{"formula": "CsCl-type DyAl", "case": "(110) face, 5.0 Å thin film", "xc": "HSEsol", "calculated E_gap [eV]": 0.00}
{"formula": "GaS", "sg": "R-3m", "xc": "HSE06+D3", "lattice constant a [Å]": 3.589, "c-axis length [Å]": 23.66, "observed": "a = 3.605, c = 23.45 Å (3-layer polytype, powder X-ray diffraction)"}